First-principles data

Q: What does r2SCAN give for InZr₂C MAX phase (space group P6₃/mmc)?
A: The worst-axis ρ_0λ is 76.1 ×10⁻¹⁶ Ω m².

Task: estimate the r2SCAN result for orthorhombic CuMg₄Y (space group Cmmm).
Answer: elastic stiffness C44 50.6 GPa, elastic stiffness C55 50.0 GPa and elastic stiffness C66 31.3 GPa

Task: estimate the r2SCAN result for tetragonal MoTaHf (space group I4mm).
Answer: bare Drude plasma energy 5.25 eV, unscreened plasma energy (minimum over polarisation directions) 3.81 eV, ħω of the lowest plasmon 13.84 eV, solar absorptance of an opaque sample 40 %, visible light transmittance of a 10 nm film 19 % and width of the hyperbolic region 0.00 eV

Q: What does r2SCAN+rVV10 give for triclinic Bi₂AgCl₈ (space group P1̄)?
A: The in-plane electron effective mass is 18 m0, the electron density-of-states effective mass is 11 m0, the conduction band effective density of states N_c at room temperature is 9.1e+20 cm⁻³, the spacing of the two lowest conduction bands in the spin channel of the CBM is 2.53 eV, the hole effective mass m_h* is 12 m0 and the effective mass of holes within the layers is 22 m0.

Task: estimate the HSE06 result for triclinic MoSc₂MgO₆ (space group P1).
Answer: magnitude of the largest Mo magnetic moment within atomic spheres 1.05 μ_B

Task: estimate the r2SCAN+rVV10 result for Cs2RhSe2 (space group Immm).
Answer: net magnetization 0.074 T and spin polarization of the density of states at the Fermi level -77 %

Q: What does r2SCAN give for tetragonal Ni₂LaP₄ (space group I4/mmm)?
A: The atomic volume is 16.6 Å3/atom.

Q: What does r2SCAN give for tetragonal ZnCuPtMg (space group I4̄m2) (remark: metallic, and in good metals electrons carry most of the heat)?
A: The B/G ratio is 3.14, the longitudinal speed of sound is 4.29 km s⁻¹, the transverse sound velocity is 2.03 km s⁻¹, the Debye velocity is 2.28 km s⁻¹, the Debye temperature T_D is 281 K and the κ_L,min is 0.79 W m⁻¹ K⁻¹.

Experimentally, VCdNaO4 (Cmcm) has a volume of 13.19 Å³/atom (diffraction).
Task: estimate the r2SCAN result for orthorhombic VCdNaO₄ (space group Cmcm).
Answer: atomic volume 13.6 Å3/atom

Q: What does HSE06 give for monoclinic PuAc₂Ca₃N₆ (space group C2/m)?
A: The theoretical minimum direct energy gap is 1.83 eV.

Task: estimate the r2SCAN+rVV10 result for Y3Bi2Te (space group Immm).
Answer: width of the hyperbolic region 0.00 eV and interband ε_2 averaged over 800–2500 nm 1.9

Q: What does r2SCAN give for tetragonal Al₃Mn (space group I4/mmm)?
A: The atomic volume is 14.7 Å3/atom.

Task: estimate the r2SCAN result for tetragonal Ga₄InZn₃La₂ (space group P4̄m2).
Answer: mean Bader charge on lanthanum atoms 1.45 e, mean Bader charge on zinc atoms -0.28 e, mean Bader charge on indium atoms -0.13 e and mean Bader charge on gallium atoms -0.48 e

Task: estimate the r2SCAN+rVV10 result for monoclinic InHgRbBr₄ (space group C2/m).
Answer: mean Bader charge on rubidium atoms 0.87 e, mean Bader charge on mercury atoms 0.01 e, mean Bader charge on indium atoms 1.42 e and mean Bader charge on bromine atoms -0.58 e

Task: estimate the r2SCAN result for tetragonal SnAu₃Pd₄ (space group I4/mmm).
Answer: R(450 nm) 52 %, R(550 nm) 58 %, R(633 nm) 60 % and R(650 nm) 60 %

Task: estimate the r2SCAN shifted to the HSE06 gap result for tetragonal ZnCdMg₁₄O₁₆ (space group P4/mmm).
Answer: lowest photon energy with direct absorption coefficient α_dir ≥ 1 μm⁻¹ 5.77 eV, theoretical absorption onset energy minus bandgap 1.21 eV, lowest photon energy with direct absorption coefficient α_dir ≥ 10 μm⁻¹ 6.27 eV, α_direct at λ = 589 nm 0.00 per μm and ideal solar conversion efficiency of a 0.5 micron thick PV cell without phonon-assisted absorption 0.0 %

Q: What does r2SCAN+rVV10 give for C16H15NO3S2 (space group P-1)?
A: The carbon 2p occupation number per atom is 2.8, the centroid of the occupied C 2p PDOS (E_VBM = 0) is -5.34 eV, the hydrogen 1s occupation number per atom is 0.6, the centroid of the occupied H 1s PDOS (E_VBM = 0) is -6.29 eV, the oxygen 2p occupation number per atom is 4.5 and the centroid of the occupied O 2p PDOS (E_VBM = 0) is -5.06 eV.

Task: estimate the r2SCAN result for tetragonal RhEuSi₃ (space group I4mm).
Answer: Eu 5d PDOS at E_F (states/eV/Eu atom) 0.22, Eu 4f PDOS at E_F (states/eV/Eu atom) 0.94, Rh 4d PDOS at E_F (states/eV/Rh atom) 0.23 and Si 3p PDOS at E_F (states/eV/Si atom) 0.18

Task: estimate the r2SCAN result for cubic HfPdF₆ (space group Fm3̄m).
Answer: average on-site plus induced spin moment μ_s per Pd 2 μ_B

Q: What does r2SCAN+U+rVV10 give for monoclinic Mn₂KRbBr₆ (space group C2/c)?
A: The maximum local spin magnetic moment μ_spin within a sphere is 4.40 μ_B and the ΔE (lowest non-altermagnetic order minus lowest altermagnetic order) is -0.2 meV per magnetic atom.

Task: estimate the r2SCAN result for monoclinic CoSc₂Si₂ (space group C2/m).
Answer: nearest-neighbour bond length d(Co–Si) 2.26 Å and nearest-neighbour bond length d(Sc–Si) 2.72 Å

Task: estimate the r2SCAN result for orthorhombic PtRhLa (space group Imma).
Answer: interband imaginary permittivity ε″ at 0.5 eV 36, interband imaginary permittivity ε″ at 0.75 eV 31, interband imaginary permittivity ε″ at 1 eV 33, interband imaginary permittivity ε″ at 1.25 eV 38, interband imaginary permittivity ε″ at 1.5 eV 46 and interband imaginary permittivity ε″ at 2 eV 23

Task: estimate the r2SCAN result for orthorhombic ZnRhRuHf (space group Pmmm).
Answer: elastic stiffness C44 97.8 GPa, elastic stiffness C55 107 GPa and elastic stiffness C66 95.9 GPa

Task: estimate the r2SCAN result for cubic AlTi₇ (space group Fm3̄m).
Answer: plasma frequency ω_p 3.19 eV, square root of the mean-square Fermi velocity 2.45 ×10⁵ m/s, product of resistivity and mean free path 12.9 ×10⁻¹⁶ Ω m² and current spin polarization 13 %